DFT results

With r2SCAN, we obtain for CaNi$_{2}$Ga [P6$_{3}$/mmc] an average volume per atom of 17.8 Å³ per atom.
In experiments on C5H4Br2OS2 (C2/c) at ambient pressure, the volume is 15.00 Å³/atom (100 K, diffraction). Calculations on C5H4Br2OS2 [C2/c] (at 2 GPa) with r2SCAN+D3(BJ) yield an average volume per atom of 13.3 Å³ per atom.
With HSE06+D3, we obtain for C$_{6}$H$_{6}$S$_{6}$ [P2$_{1}$/c] (+1.6% [010] uniaxial strain) a calculated minimum direct band gap of 3.554 eV, a harmonic mean of the directional hole effective masses of 4.066 mₑ, a ΔE vs. the undeformed cell of 0.074 meV/atom and a σ$_{uniaxial}$ (tensile > 0) of 0.242 GPa.
Calculations on ZrPd5Ga [P4/mmm] (-2% uniaxial strain along [001]) with rMS-RPBEl yield a mean density of states in a window of roughly ±0.2 eV centred on E$_{F}$ of 0.173 states/eV per atom.
With PET-MAD-S 1.6 (machine-learned potential), we obtain for CaYAg$_{2}$Ga$_{4}$ [Amm2] (-1.5% [100] uniaxial strain) a ΔE vs. the undeformed cell of 1.540 meV/atom and a σ$_{uniaxial}$ (tensile > 0) of -1.629 GPa.
With r2SCAN, we obtain for Mn$_{2}$CoPt$_{2}$Pd$_{3}$ [Amm2] a mean density of states in a window of roughly ±0.2 eV centred on E$_{F}$ of 0.497 states/eV per atom, a spin polarization near E$_{F}$ of -25.90 % and a highest spin magnetic moment among all atomic sites of 4.053 μB.
With PET-OMat-S (machine-learned potential), we obtain for SrBiO3 [P21/c] (+0.75% shear strain between [100] and [010]) a ΔE vs. the undeformed cell of 0.167 meV/atom and a τ of 0.435 GPa.
Calculations on C$_{8}$H$_{6}$O$_{4}$S$_{2}$W [P-1] (at 2 GPa) with r2SCAN+rVV10 yield a harmonic mean of the directional hole effective masses of 3.233 mₑ.
Calculations on YPdAl$_{5}$ [P4/mmm] (-1% [100] uniaxial strain) with HISS+SOC yield a calculated band-gap energy of 0.00 eV.
With PBEsol, we obtain for TiNb3Co7Ni [R3m] a mean density of states in a window of roughly ±0.4 eV centred on E$_{F}$ of 1.426 states/eV per atom.
With r2SCAN+SOC, we obtain for NbO [I-4m2] a mean density of states in a window of roughly ±0.4 eV centred on E$_{F}$ of 0.623 states/eV per atom.
With HISS, we obtain for Ti$_{8}$N [P4$_{2}$/mnm] a mean density of states in a window of roughly ±0.4 eV centred on E$_{F}$ of 0.791 states/eV per atom.
With r2SCAN+D3(BJ), we obtain for C$_{10}$H$_{10}$Cl$_{4}$N$_{2}$Pt [C2/m] (at 6 GPa) a lowest ω$_{opt}$(Γ) (< 0 if imaginary) of 79.59 cm-1.
With SevenNet-l3i5 (machine-learned potential), we obtain for La$_{6}$TaO$_{12}$ [R-3] a B$_{0}$ of 119 GPa.
Calculations on Rh5Ge [C2/m] (-1.5% biaxial strain in the (001) plane) with PBEsol yield a mean density of states in a window of roughly ±0.2 eV centred on E$_{F}$ of 1.147 states/eV per atom, a ΔE vs. the undeformed cell of 10.44 meV/atom and an average in-plane stress (tensile positive) of -8.229 GPa.
With r2SCAN, we obtain for MnCo$_{2}$Pt$_{8}$ [C2/m] (-3% equibiaxial strain in (100)) a magnetic moment per atom of 0.92 μB per atom.
With r2SCAN, we obtain for TaRu4Au [F-43m] (on the lattice of TaFe4Au) a ν$_{VRH}$ of 0.377, a polycrystalline longitudinal sound velocity of 6.264 km s⁻¹, a polycrystalline transverse sound velocity of 2.782 km s⁻¹ and a Debye temperature Θ$_{D}$ from the average sound velocity of 393.1 K.
Calculations on CaV7O12 [Im-3] with r2SCAN yield a 589 nm reflectivity of 5.272 %, an optical constant n at 589 nm of 1.560, an extinction coefficient at 589 nm of 0.183, an optical constant n at 193 nm of 1.951 and an extinction coefficient at 193 nm of 1.253.
Calculations on Sn$_{3}$GeTe$_{4}$ [P2/c] (-1.5% [001] uniaxial strain) with r2SCAN yield a median optical excitation energy of 1.518 eV, a ΔE vs. the undeformed cell of 1.438 meV/atom and a σ$_{uniaxial}$ (tensile > 0) of -0.896 GPa.
With PBEsol, we obtain for Ru$_{3}$GaGe$_{2}$ [P6/mmm] a lowest ω$_{opt}$(Γ) (< 0 if imaginary) of -117.3 cm-1.
Calculations on Sn$_{3}$PdNi$_{12}$ [P4/mmm] with PBEsol yield a mean density of states in a window of roughly ±0.4 eV centred on E$_{F}$ of 1.136 states/eV per atom, a spin polarization near E$_{F}$ of -16.01 % and a highest spin magnetic moment among all atomic sites of 0.446 μB.
Calculations on Ba4RhP [C2/m] (+1.6% biaxial strain in the (001) plane) with HSE06 yield a mean density of states in a window of roughly ±0.2 eV centred on E$_{F}$ of 0.518 states/eV per atom.
With r2SCAN, we obtain for Sr2Zn2InGa5 [C2] a B$_{0}$ of 55 GPa.
With PET-OMat-S (machine-learned potential), we obtain for GdCoPb5 [P4/mmm] a lowest ω$_{opt}$(Γ) (< 0 if imaginary) of 36.63 cm-1.